## Mg5Sc3 [I4/mmm], neutral V_Mg (next to 8 Mg), 32-atom simulation cell
DFT-r2SCAN results
DOS within ~0.4 eV of EF: 0.862 states/eV per atom

## Nb3WMo2 [Cmmm], (100)-oriented surface, 4.5 Å thick
MACE-MPA-0 (machine-learned potential) results
remark: doubtful: the cells may differ in a second way, such as a distortion that only some of them made, so their differences needn't come from the stated change
surface energy per unit area: 2.4 J/m²

## PbCd4Te5 [Imm2], (100) surface, 4.6 Å film
PET-OMat-S (machine-learned potential) results
surface energy per unit area: 0.2 J/m²

## calcium stannate [R-3], Ga_Sn, doped with 25% gallium
rev-vdW-DF2 results
calculated max. energy gap near EF: 3.237 eV
calculated occupied-unoccupied gap: 0.000 eV
experiment: undoped CaSnO3 (R-3): band gap = 4.4 eV (powder, optical absorption)

## Cu3AsS3Se [Cm]
rev-vdW-DF2 results
DOS within ~0.4 eV of EF: 0.278 states/eV per atom

## CsAgTeS3 [P21/c], Pb_Ag, 1 out of 4
DFT (LDA) results
calculated max. energy gap near EF: 0.500 eV
calculated occupied-unoccupied gap: 0.000 eV
experiment: undoped CsAgTeS3 (β-KAgTeS3 type): band gap = 2.4 eV

## YPSe4, sheet
DFT-HSE06 results
calculated max. energy gap near EF: 2.399 eV
calculated occupied-unoccupied gap: 2.399 eV

## CsLaTe2 [P63/mmc], neutral Te_i, 32-atom cell, chemical potentials of the pure elements
SevenNet-0 (machine-learned potential) results
ΔEf: 0.9 eV

## La4Ti2Zn2BiAs3O4 [Fmm2]
r2SCAN+D3(BJ) results
remark: doubtful: it includes the strain energy of another functional's geometry
mixing energy relative to La2TiZnAs2O2 and La2TiZnBi2O2 in the P-4m2 structure: 8.272 meV per atom

## ScCuOS [R-3m]
DFT-r2SCAN results
lattice constant a: 3.627 Å
c: 28.66 Å

## Sr2PdAg, (110) surface slab, ca. 13 Å thick
TM results
workfunction: 2.6 eV

## Mg3SnSTeSe2 [Cm]
MN15 results
absorption edge at α = 10 μm⁻¹: 3.742 eV
reflectance at 589 nm: 22.70 %
index of refraction n for 589 nm light: 2.820
extinction coefficient k at 589 nm: 0.000
index of refraction n for 193 nm light: 2.639
extinction coefficient k at 193 nm: 2.416

## PdNi2Al3 [P4/mmm], (101)-oriented surface, 13.8 Å thick
DFT-r2SCAN results
mean NN distance: 2.467 Å
slab thickness d between the centres of the outermost atoms: 12.74 Å
min. internuclear distance: 2.350 Å

## Pd2BiO4 [P-1], Sn substituting for Bi, 1 in 4
r2SCAN+SOC results
DOS within ~0.4 eV of EF: 0.200 states/eV per atom

## NiAs-type IrSn, Sb_Ir, doped with 8.33% antimony
DFT (LDA) results
DOS within ~0.4 eV of EF: 0.507 states/eV per atom

## InAl3PAs3 [P3m1], (11-20)-oriented surface, 10.1 Å thick
DFT-r2SCAN results
surface energy per unit area: 0.7 J/m²